Task: estimate the PBE+D2 result for Sn_In in GaIn2Te3 [P-3m1] (25% Sn substitution).
Answer: density of states within about 0.4 eV of the Fermi level 0.406 states/eV per atom

Task: estimate the MACE-MPA-0 (machine-learned potential) result for the (001) B1 MgS surface (15.5-Å-thick slab).
Answer: surface energy 0.38 J/m²

Task: estimate the GGA-PBE result for Cs2O [R-3m].
Answer: energy of formation -1.00 eV per atom
When it is measured, the formation enthalpy is -346 kJ/mol (anti-CdCl2 type).

Task: estimate the HSEsol result for a two-dimensional structure of ordered WS1.5Se0.5 [Pmc2_1] (1 monolayer).
Answer: computed band gap 2.38 eV

Q: What does PET-MAD-S 1.6 (machine-learned potential) give for the (10-10) ordered Hf0.5Ti0.5C surface [R-3m] (4.6-Å-thick slab)?
A: The surface energy is 4.22 J/m².

Task: estimate the GGA-PBE result for In_Ta in bcc Ta (1 of 32 replaced).
Answer: substitution energy 0.50 eV

Task: estimate the r²SCAN result for Li substituting for Na in NaMgBO3 [C2/c] (1 in 6).
Answer: substitution energy 0.06 eV

Task: estimate the r²SCAN result for the (11-20) B2NP surface [R3m] (10.1-Å-thick slab).
Answer: electron affinity 4.76 eV

Q: What does GGA-PBE give for Sn_In in InN3Sc2 [P-3m1] (1 of 6 replaced) (remark: doubtful: the moment doesn't fit the electron count, so bands are partly filled on this k-mesh)?
A: The computed widest gap near the Fermi level is 0.508 eV and the computed gap between filled and empty levels is 0.000 eV.

Task: estimate the GGA-PBEsol result for a (11-20)-oriented film of BiNaS2 (approximately 8 Å thick, {110} in cubic notation, with yttrium replacing the outermost bismuth).
Answer: mean distance to the nearest neighbour 2.656 Å, height between the outermost atoms 6.265 Å and distance from a replaced site to the nearest atom of the rest of the film 2.552 Å

Task: estimate the PET-OMat-S+D3(BJ) (machine-learned potential) result for Se5Te [C2].
Answer: energy of formation -0.01 eV per atom

Q: What does GGA-PBEsol give for NbW3 [Cmmm]?
A: The density of states within about 0.4 eV of the Fermi level is 0.479 states/eV per atom.

Task: estimate the r²SCAN result for ZrMoWN3 [Cmc21].
Answer: density of states within about 0.4 eV of the Fermi level 0.276 states/eV per atom and energy of mixing from ZrMo2N3 and ZrW2N3 in the Cmc21 structure 0.021 meV/atom

Q: What does GGA-PBEsol give for a neutral Ga vacancy in InGaPSb [Pmm2] (32-atom cell, from the pure elements)?
A: The defect formation energy is 2.14 eV.

Q: What does AM05 give for Ru2CoNiAl4 [R-3m]?
A: The density of states within about 0.4 eV of the Fermi level is 0.264 states/eV per atom.

Q: What does PET-MAD-S 1.6 (machine-learned potential) give for the (111) fluorite CaF2 surface (12.6-Å-thick slab)?
A: The surface energy is 0.50 J/m².
In the lab, the (111) surface of CaF2 (Fm-3m) shows a surface energy of 0.45 J/m² ((111) face, 298 K).

Task: estimate the PET-MAD-S 1.6 (machine-learned potential) result for the (100) surface of SnSi5 [I-4m2] (7.9 Å film, hydrogen-capped).
Answer: surface energy relative to the bulk and H2 molecules 0.252 J/m²

Task: estimate the GLLB-SC result for a two-dimensional structure of MoS2Se2W [Cm] (1 monolayer).
Answer: hole mass (harmonic mean over directions) 0.521 m_e

Q: What does GGA-PBE give for the (10-10) surface of CoF3 [R-3c] (4.4 Å film) (remark: not the ground state)?
A: The largest spin moment on one atom is 2.931 μB.

Task: estimate the revPBE result for AsB6N3P2 [P31m].
Answer: volume 9.3 Å³ per atom

Task: estimate the GGA-PBE result for the (11-20) ordered PbS0.5Se0.5 surface [R-3m] (4.3-Å-thick slab).
Answer: computed smallest direct gap 1.851 eV
Measurements on bulk PbS0.5Se0.5 (alloy, Fm-3m) find a band gap of 0.33 eV (300 K).

Task: estimate the r²SCAN result for the (110) surface of tetragonal LaVO4 [I41/amd] (5.3 Å film).
Answer: ionization potential 7.41 eV

Q: What does r²SCAN give for the (10-10) MoN2V surface [P6_3/mmc] (12.1-Å-thick slab)?
A: The work function is 4.64 eV.

Task: estimate the LDA+SOC result for a two-dimensional structure of SSeW [P-3m1] (2L).
Answer: computed smallest direct gap 1.505 eV
Measurements on SSeW (alloy, P63/mmc) find an optical gap of 1.77 eV (1 layer, micro-photoluminescence peak).